Computed values

* CaCdCl4, nanosheet: LDA+U calculated band gap Eg 3.95 eV
* Si4GeC3 [P-43m], +3% biaxial strain in the (001) plane, other dimensions held: PBEsol (remark: doubtful) density of states within about 0.2 eV of the Fermi energy 0.110 states/eV per atom
* InGa2AlP4 [Pm], -1% uniaxial strain along [001]: MACE-MPA-0 (machine-learned potential) average volume per atom 22.2 Å3/atom
* Ir3Al [Pm-3m]: AM05 density of states within about 0.2 eV of the Fermi energy 1.014 states/eV per atom, Fermi-surface average of vF 3.442 10⁵ m/s
* Pb2CuTeO6 [Fm-3m]: PBEsol (remark: doubtful: a missing or small moment may come from starting with too little spin, or none) density of states within about 0.2 eV of the Fermi energy 0.303 states/eV per atom
* La5Sn3 [P6_3/mcm]: PET-OMat-S (machine-learned potential) average volume per atom 34.3 Å3/atom
* Ru2PtIrSi4 [Pm]: MACE-MPA-0 (machine-learned potential) ΔEf -0.68 eV atom⁻¹
* WO3 [P4/nmm]: PBE0@PBE calculated minimum direct energy gap 2.833 eV; vs observed: WO3 (P21/c): smallest direct gap = 3.5 eV (direct optical gap, photoelectrochemical)
* cubic SrTiO3 [Pm-3m]: PBE arithmetic mean of the Voigt and Reuss shear moduli 108.7 GPa, Hill Young's modulus EH 268.5 GPa, elastic stiffness constant C11 312.3 GPa, elastic stiffness constant C12 97.31 GPa, elastic stiffness constant C44 109.5 GPa; vs observed: shear modulus = 117 GPa (perovskite, isotropic aggregate value), Young's modulus = 267 GPa, C11 = 318 GPa (cubic, single crystal, 298 K), C12 = 105 GPa (cubic), C44 = 124 GPa (single crystal)
* WSe3 [P-421m]: PBE+D3(BJ) average volume per atom 29.4 Å3/atom
* Sc2InAlN4 [Pmmm], -0.75% biaxial strain in the (001) plane: PBE a 3.106 Å, unit-cell edge length b 4.478 Å, c-axis lattice parameter 6.358 Å, D_calc 5.403 g/cm3, nearest-neighbor distance averaged over all atoms 2.162 Å, shortest N nearest-neighbour distance 2.088 Å
* rutile-type ZrO2: PBE0@PBE calculated band gap Eg 6.34 eV; vs observed: ZrO2 (P21/c): band gap = 5.3 eV